* FeOCl·4H₂O (space group P4/m, #83): r2SCAN+rVV10 maximum local magnetic moment 3.73 Bohr magnetons, magnetisation μ0M 0.00 T, E(lowest non-FM order) − E(FM) -199 meV per magnetic atom
* CuNi₃Mn₄Sb₄ (space group P4̄3m, #215): r2SCAN maximum local magnetic moment 3.98 Bohr magnetons, magnetisation μ0M 0.95 T, absolute value of the spin polarization at EF 73 %, E(lowest non-FM order) − E(FM) 105 meV per magnetic atom
* V₃LiS₄ (space group P3̄m1, #164): r2SCAN maximum local magnetic moment 2.15 Bohr magnetons, magnetisation μ0M 0.00 T, absolute value of the spin polarization at EF 0.0 %
* ZrCrNaF₇ (space group Cmcm, #63): r2SCAN+U (remark: the magnetic order is undecided) maximum local magnetic moment 3.12 Bohr magnetons, magnetisation μ0M 0.00 T, E(lowest non-FM order) − E(FM) 0.0 meV per magnetic atom
* TcWNa₂O₆ (space group P2₁/c, #14): r2SCAN+rVV10 maximum local magnetic moment 1.12 Bohr magnetons, magnetisation μ0M 0.00 T, absolute value of the spin polarization at EF 0.0 %, E(lowest non-FM order) − E(FM) -233 meV per magnetic atom
* IrLu₃La₃Ca₃ (space group P6₃/mmc, #194): r2SCAN maximum local magnetic moment 0.37 Bohr magnetons, magnetisation μ0M 0.00 T, absolute value of the spin polarization at EF 0.0 %, E(lowest non-FM order) − E(FM) -5 meV per magnetic atom
* Gd₆C₂O₅ (space group C2/m, #12): PBE maximum local magnetic moment 6.84 Bohr magnetons, magnetisation μ0M 0.75 T, absolute value of the spin polarization at EF 100 %, E(lowest non-FM order) − E(FM) -4 meV per magnetic atom
* Co2NiGa (space group I-4m2): PBE maximum local magnetic moment 1.51 Bohr magnetons, magnetisation μ0M 0.70 T, absolute value of the spin polarization at EF 64 %, E(lowest non-FM order) − E(FM) 80 meV per magnetic atom
* BeFe₂V (space group Fm3̄m, #225): r2SCAN maximum local magnetic moment 0.87 Bohr magnetons, magnetisation μ0M 0.28 T, absolute value of the spin polarization at EF 94 %
* Ag₄O₃ (space group C2/m, #12): r2SCAN maximum local magnetic moment 0.23 Bohr magnetons, magnetisation μ0M 0.00 T, absolute value of the spin polarization at EF 0.0 %, E(lowest non-FM order) − E(FM) -8 meV per magnetic atom
* Fr7Fe2Cl11 (space group C2/m): r2SCAN+U+rVV10 maximum local magnetic moment 3.57 Bohr magnetons, magnetisation μ0M 0.00 T, E(lowest non-FM order) − E(FM) -1 meV per magnetic atom
* Ni₂AgCl₆ (space group C2/m, #12): r2SCAN (remark: the magnetic order is undecided) maximum local magnetic moment 1.60 Bohr magnetons, magnetisation μ0M 0.00 T, absolute value of the spin polarization at EF 0.0 %, E(lowest non-FM order) − E(FM) -4 meV per magnetic atom
* CrAcAsH (space group P4/nmm, #129): r2SCAN maximum local magnetic moment 3.53 Bohr magnetons, magnetisation μ0M 0.00 T, absolute value of the spin polarization at EF 0.0 %, E(lowest non-FM order) − E(FM) -563 meV per magnetic atom
* MoLaO₃ (space group R3̄c, #167): r2SCAN+U maximum local magnetic moment 1.65 Bohr magnetons, magnetisation μ0M 0.00 T, E(lowest non-FM order) − E(FM) -102 meV per magnetic atom
* RuScSr₂O₆ (space group P2₁/c, #14): r2SCAN+rVV10 maximum local magnetic moment 1.54 Bohr magnetons, magnetisation μ0M 0.00 T, E(lowest non-FM order) − E(FM) -62 meV per magnetic atom; vs experimental value: ordered moment 1.97 μB (for Ru, 3 K, neutron powder diffraction)
* Fe₄ScY (space group F4̄3m, #216): r2SCAN maximum local magnetic moment 2.54 Bohr magnetons, magnetisation μ0M 0.89 T, absolute value of the spin polarization at EF 63 %, E(lowest non-FM order) − E(FM) 74 meV per magnetic atom
* FeMnKTe₃ (space group Cmcm, #63): r2SCAN maximum local magnetic moment 4.31 Bohr magnetons, magnetisation μ0M 0.00 T, absolute value of the spin polarization at EF 0.0 %, E(lowest non-FM order) − E(FM) -219 meV per magnetic atom
* Ru₂NiSr₃O₉ (space group C2/c, #15): r2SCAN maximum local magnetic moment 1.68 Bohr magnetons, magnetisation μ0M 0.00 T, E(lowest non-FM order) − E(FM) -49 meV per magnetic atom
* MoLa₂LiO₆ (space group P2₁/c, #14): r2SCAN+U maximum local magnetic moment 0.51 Bohr magnetons, magnetisation μ0M 0.09 T, E(lowest non-FM order) − E(FM) 1 meV per magnetic atom
* Rh₂GdSi (space group R3̄m, #166): r2SCAN (remark: the magnetic order is undecided) maximum local magnetic moment 7.11 Bohr magnetons, magnetisation μ0M 1.25 T, absolute value of the spin polarization at EF 3 %, E(lowest non-FM order) − E(FM) 2 meV per magnetic atom
* V₃Sc₂F₁₅ (space group Pmm2, #25): r2SCAN+U maximum local magnetic moment 1.54 Bohr magnetons, magnetisation μ0M 0.00 T, E(lowest non-FM order) − E(FM) -9 meV per magnetic atom
* Mn₂Na₂OS₂ (space group I4/mmm, #139): r2SCAN maximum local magnetic moment 3.93 Bohr magnetons, magnetisation μ0M 0.00 T, E(lowest non-FM order) − E(FM) -155 meV per magnetic atom
* W₂CuLi₂O₈ (space group P1̄, #2): r2SCAN maximum local magnetic moment 0.69 Bohr magnetons, magnetisation μ0M 0.00 T, E(lowest non-FM order) − E(FM) -2 meV per magnetic atom; vs experimental value: ordered moment 0.65 μB (for Cu, 1.5 K, neutron powder diffraction)
* LiMn2NS (space group P4/mmm): r2SCAN maximum local magnetic moment 3.67 Bohr magnetons, magnetisation μ0M 0.00 T, E(lowest non-FM order) − E(FM) -363.9 meV per magnetic atom